D022 niobium trialuminide (#139); BLYP; energy of formation: -0.41 eV per atom
rock-salt rubidium iodide; LAK; energy of formation: -1.69 eV per atom [observed: formation enthalpy = -333.9 kJ/mol (B1, 298.15 K)]
Nb3Se5Cl7 (P21/m); HSE06+D3; energy of formation: -1.12 eV per atom
Ca4PrO(BO3)3 (Cm); r2SCAN+D4; energy of formation: -3.23 eV per atom
ScAu2 (I4/mmm); revPBE+D3; energy of formation: -0.86 eV per atom [observed: formation enthalpy = -250.2 kJ/mol (high-temperature direct synthesis calorimetry)]
cadmium monoantimonide (CdSb) (#61); BEEF-vdW; energy of formation: -0.05 eV per atom [observed: formation enthalpy = -14.4 kJ/mol (298 K)]
α-pentatantalum trisilicide; DFT (LDA); energy of formation: -0.66 eV per atom [observed: formation enthalpy = -334.7 kJ/mol (tetragonal, 298 K)]
Ca4GdO(BO3)3 (Cm); PBE+D3; energy of formation: -3.06 eV per atom
alpha-As2Te3 (C2/m); rev-vdW-DF2; energy of formation: -0.01 eV per atom [observed: formation enthalpy = -9 kcal/mol (298 K)]
Sm₂Ti₂O₅S₂ (#139); revPBE; energy of formation: -2.76 eV per atom
cubic potassium tantalum oxide; DFT-r2SCAN; energy of formation: -2.93 eV per atom [observed: formation enthalpy = -1408 kJ/mol, or -2.919 eV/atom (perovskite, powder, calorimetry)]
zirconium tin carbide MAX phase; B3LYP; energy of formation: -0.79 eV per atom